Calculated properties

crystal & symmetry & case & experiment & functional & remark & highest Γ-point phonon frequency [cm^-1] \\
\hline
SnTiCa$_2$O$_6$ & P4/mmm & - & - & rigid-ion Morse (force field) & without LO-TO splitting & 836 \\
ZrAl$_2$PbO$_6$ & R32 & - & - & MACE-MPA-0 (machine-learned potential) & without LO-TO splitting & 739 \\
GeAsSe & - & ultrathin sheet, +1% in-plane biaxial strain & - & PET-MAD-S 1.6+D3(BJ) (machine-learned potential) & without LO-TO splitting & 310 \\
PbGe & F$\bar{4}$3m & - & - & PBEsol & without LO-TO splitting & 180 \\
ZnGeN$_2$ & R3m & - & ZnGeN2 (Pna21): highest zone-centre phonon 785.9 cm⁻¹ (single crystal, polarized micro-Raman) & PBE & without LO-TO splitting & 741 \\
CdS & P6$_3$mc & at the lattice parameters of CdSe & CdS (F-43m): highest zone-centre phonon 246 cm⁻¹ (film, 4.1 nm, 100 K, in situ resonant Raman) & PBE & without LO-TO splitting & 232 \\
InGa2As3 & I-4m2 & -1.2% biaxial strain in the (001) plane & - & PBEsol & without LO-TO splitting & 255 \\
Zr$_5$MgBa$_4$O$_{15}$ & Cmmm & - & - & PBE & without LO-TO splitting & 814 \\
Pt$_2$ThSi$_2$ & I4/mmm & -3.6% (100) biaxial strain & - & PET-MAD-S 1.6 (machine-learned potential) & without LO-TO splitting & 482 \\
rock-salt HfN & Fm$\bar{3}$m & - & - & PBE & without LO-TO splitting & 487 \\
α-Al$_2$O$_3$ & R$\bar{3}$c & pressurized to 10 GPa & Al2O3 (corundum, R-3c) at ambient pressure: highest zone-centre phonon 751 cm⁻¹ (ceramic, Raman backscattering) & rigid-ion Morse (force field) & without LO-TO splitting & 963 \\
Cs2MoCdF6 & Fm-3m & - & - & MACE-MPA-0 (machine-learned potential) & without LO-TO splitting & 400 \\